C2F6Br5SeTa (Cmc21) by DSH → calculated min. direct gap 4.791 eV
IrLa2Ba (R-3m), under biaxial strain of +1% in the (0001) plane by vdW-DF-cx → DOS within ~0.2 eV of EF 0.932 states/eV per atom, energy relative to the unstrained structure 1.512 meV per atom, average of the two in-plane principal stresses (tension taken as positive) 0.604 GPa
In2Al3PAs4 (Imm2), +1% biaxial strain in the (001) plane by WC → atomic volume 25.0 Å³/atom
MgScS2 (R-3m) by HSE06 hybrid DFT → DOS within ~0.2 eV of EF 0.333 states/eV per atom, average Fermi velocity 5.756 10⁵ m/s, GH 59.01 GPa, aggregate Young's modulus Y (VRH) 145.8 GPa, second-order elastic constant C11 169.2 GPa, second-order elastic constant C12 49.84 GPa
Mo3Co2Ni (P-6m2) by HSE06 hybrid DFT (remark: doubtful; without LO-TO splitting) → highest phonon wavenumber at q = 0 (without LO–TO splitting) 270 cm-1
AlSe, 2D sheet, in-plane strain: +2%, biaxial by DFT-LDA (remark: without LO-TO splitting) → highest phonon wavenumber at q = 0 (without LO–TO splitting) 454 cm-1
NiRhSi3Ge (Cm) by r2SCAN meta-GGA → ρ 6.082 g/cm^3, ⟨dNN⟩ 2.366 Å
Al3Co2Fe3 (R3m), under 3 GPa pressure by BEEF-vdW → net spin moment 0.43 Bohr magnetons per atom
4H-Ge (P63/mmc) by PBEsol0 → calculated band gap 1.08 eV
SiO2 (P21), +1.5% shear, axes [100] and [010] by PET-MAD-S 1.6 (machine-learned potential) → energy relative to the unstrained structure 0.291 meV per atom, shear stress 0.417 GPa
Cu2NiTi (P21/m) by r2SCAN meta-GGA → ρ 7.841 g/cm^3, ⟨dNN⟩ 2.461 Å, unit-cell parameter a 5.101 Å, lattice parameter b 3.769 Å, unit-cell parameter c 5.546 Å, lattice parameter β (conventional cell) 111.8 deg
RhCoNb6 (Pm-3) by GGA-PBEsol → E_f -0.18 eV/atom
ZrNb2Ti3Ge2Si (Amm2) by rSCAN → E_f -0.75 eV/atom
Cs5AuO2Te (P4/mmm) by r2SCAN meta-GGA → calculated min. direct gap 1.428 eV
InNa2H5 (P4/mmm) by GGA-PBEsol → calculated band gap 0.30 eV
SnGeSi6 (I-4) by r²SCAN-L → me* 0.29 m_e
In4Fe5Mn (P4/mmm) by HISS (remark: doubtful: the cell isn't fully relaxed) → calculated band gap 0.00 eV
Mn7In2O6 (C2/m) by r2SCAN meta-GGA → E_f -1.39 eV/atom
MnS2 (R-3m), in the unit cell of TiS2 by rVV10 → calculated band gap 0.16 eV; vs expt.: unstrained MnS2 (Pa-3): band gap 2.0 eV (approximate value quoted from Zhou et al.)
GaAl3Mg2O8 (R-3m) by GGA-PBEsol → E_f -2.88 eV/atom
Sn3Ag3Y3SrBa2 (Imm2), under biaxial strain of -2% in the (100) plane by GGA-PBEsol → DOS within ~0.4 eV of EF 0.579 states/eV per atom, energy relative to the unstrained structure 5.449 meV per atom, average of the two in-plane principal stresses (tension taken as positive) -1.641 GPa
CH3F (P21/c) by HSE06+D3 → atomic volume 9.1 Å³/atom
C4H8N10O8 (P-1), under 3 GPa pressure by HSEsol → calculated band gap 3.60 eV
Rh2Al3 (P-3m1) by LAK → atomic volume 15.7 Å³/atom